Calculated properties

When orthorhombic C$_{2}$HfN$_{2}$Ti$_{3}$ (No. 47) is calculated with r²SCAN, the resistivity at 300 K is 21.8 μΩ cm.
We ran HSE06 on NaCoO2 (P4/nmm) (remark: not the ground state) and found that its formation energy is -1.45 eV/atom.
When tetragonal Hf$_{2}$N$_{3}$V$_{2}$ (No. 139) is calculated with PBEsol+DMFT, the largest lasting moment of a d shell in the paramagnet is 0.473 μB, the largest instantaneous moment of a d shell is 1.910 μB and the mass enhancement of the quasiparticles is 1.504.
When rhombohedral AsTe$_{2}$Tl (No. 160) is calculated with r²SCAN, the formation energy is -0.12 eV/atom.
We ran OFR2 on hexagonal B$_{6}$W$_{2}$Y (No. 191) and found that its density of states within about 0.2 eV of the Fermi level is 0.436 states/eV per atom.
When tetragonal CdGaIr$_{2}$ (No. 123) is calculated with HSE06, the formation energy is -0.27 eV/atom.
When tetragonal CsKLi$_{4}$Rb$_{2}$Te$_{4}$ (No. 107) (+1.5% (001) biaxial strain, out-of-plane dimension fixed) is calculated with PBEsol, the lowest optical phonon at the zone centre (negative if imaginary) is 52.27 cm⁻¹, the mean electronic relative permittivity is 4.623, the long-wavelength refractive index (mean over directions) is 2.150 and the birefringence (extraordinary less ordinary index) is -0.092.
We ran PET-OMat-S+D3(BJ) (machine-learned potential) on tetragonal Ba$_{2}$CaSrTe$_{4}$ (No. 139) and found that its shear modulus (Hill average) is 19.65 GPa, its Young's modulus (Hill average) is 49.44 GPa, its highest zone-centre vibration of the computed cell is 137.4 cm⁻¹, its energy of mixing from BaSrTe2 and BaCaTe2 in the P4/mmm structure is -0.899 meV/atom, its Poisson's ratio (Hill average) is 0.258 and its longitudinal speed of sound in a polycrystal is 3.508 km/s.
We ran PBEsol+U on tetragonal BaLaO$_{5}$Zr$_{2}$ (No. 123) and found that its density of states within about 0.2 eV of the Fermi level is 0.250 states/eV per atom.
When hexagonal AuZn (No. 187) (using the AuAl cell parameters) is calculated with r²SCAN, the theoretical band gap is 0.00 eV. In the lab, unstrained AuZn (CsCl type, Pm-3m) shows a band gap of 0 eV (a metal, no gap).
We ran HSE06 on Mo4Pt3Cu (Cmm2) (on the lattice of Mo4Pt3Ag) and found that its theoretical band gap is 0.00 eV.
We ran r²SCAN on MoP (P-6m2) (+2% biaxial strain in the (11-20) plane) and found that its density of states within about 0.2 eV of the Fermi level is 0.382 states/eV per atom, its mean Fermi velocity is 6.273 10⁵ m/s, its Drude plasma energy (mean over directions) is 5.408 eV, its resistivity times mean free path, ρλ (mean over directions) is 11.60 10⁻¹⁶ Ω m², its energy relative to the unstrained cell is 16.85 meV/atom and its mean in-plane stress, positive in tension is 9.218 GPa.
When tetragonal InMgPt$_{2}$ (No. 139) (biaxially strained by -3% in the (001) plane) is calculated with HSE06, the theoretical band gap is 0.00 eV.
We ran HSE06 on trigonal Br$_{6}$LaNaSr (No. 143) and found that its volume is 29.5 Å³/atom.
We ran PBEsol+DMFT on V4GaAlN2 (P-6m2) and found that its largest lasting moment of a d shell in the paramagnet is 0.235 μB, its largest instantaneous moment of a d shell is 1.842 μB and its mass enhancement of the quasiparticles is 1.328.
When orthorhombic CsRbTe$_{2}$ (No. 26) is calculated with SCAN+rVV10, the formation energy is -1.01 eV/atom.
We ran r²SCAN on tetragonal GeTiZr (No. 129) and found that its density of states within about 0.4 eV of the Fermi level is 0.771 states/eV per atom.
When trigonal In$_{2}$CH$_{2}$ (No. 164) is calculated with r²SCAN (remark: without LO-TO splitting), the highest zone-center phonon is 1802 cm-1.
When KAu2PSe4 (I222) (at 4.5 GPa) is calculated with PBEsol, the volume is 23.0 Å³/atom.
When orthorhombic Al$_{3}$Ga$_{2}$N$_{5}$ (No. 44) (at a pressure of 10 GPa) is calculated with r²SCAN, the lattice constant a is 3.083 Å, the lattice constant b is 15.42 Å, the lattice constant c is 4.350 Å, the density is 4.665 g/cm³, the mean distance to the nearest neighbour is 1.872 Å and the shortest distance from N to its first shell of neighbours is 1.857 Å.
When trigonal AgAl$_{2}$Au$_{2}$La (No. 164) (using the SrAu$_{2}$AgAl$_{2}$ cell parameters) is calculated with r²SCAN, the resistivity times mean free path, ρλ (along c) is 29.90 10⁻¹⁶ Ω m².
We ran HSE06 on monoclinic GaPY$_{2}$ (No. 12) and found that its theoretical band gap is 0.00 eV.
When cubic silver oxide (No. 225) is calculated with r²SCAN, the volume is 15.5 Å³/atom. In the lab, Ag2O (Pn-3m) shows a volume of 17.98 Å³/atom (diffraction).
We ran LDA on rock-salt ZrN (Fm-3m) and found that its density of states within about 0.2 eV of the Fermi level is 0.315 states/eV per atom and its mean Fermi velocity is 10.66 10⁵ m/s.
When orthorhombic AlBa$_{2}$Ga$_{5}$Mg$_{2}$ (No. 21) is calculated with LDA, the volume is 22.4 Å³/atom.
When orthorhombic BaCu$_{2}$GeSe$_{4}$ (No. 23) (biaxially strained by +1.5% in the (001) plane) is calculated with PET-MAD-S 1.6+D3(BJ) (machine-learned potential), the energy relative to the unstrained cell is 2.649 meV/atom and the mean in-plane stress, positive in tension is 1.111 GPa.
When Ti2PtAgAl2 (P-6m2) is calculated with PBEsol, the lowest optical phonon at the zone centre (negative if imaginary) is 79.04 cm⁻¹.
We ran r²SCAN on AcSeBr (P4/nmm) and found that its static dielectric constant is 12.8.
We ran r2SCAN+rVV10 on monoclinic Mo$_{2}$ReSSe$_{5}$ (No. 8) (biaxially strained by -0.8% in the (001) plane) and found that its volume is 19.8 Å³/atom.
When MgK2ZnH6 (Fm-3m) is calculated with HSE06, the formation energy is -0.17 eV/atom.
When monoclinic HfNb$_{2}$Ta$_{2}$ (No. 12) is calculated with r2SCAN+SOC, the density of states within about 0.2 eV of the Fermi level is 1.331 states/eV per atom.
When wurtzite magnesium selenide is calculated with LDA, the volume is 25.9 Å³/atom.